RbAuO2 [Pmmm]
functional: DFT-r2SCAN
average volume per atom: 17 Å³ per atom
experiment: RbAuO2 (Cmcm): volume 20.89 Å³/atom (diffraction)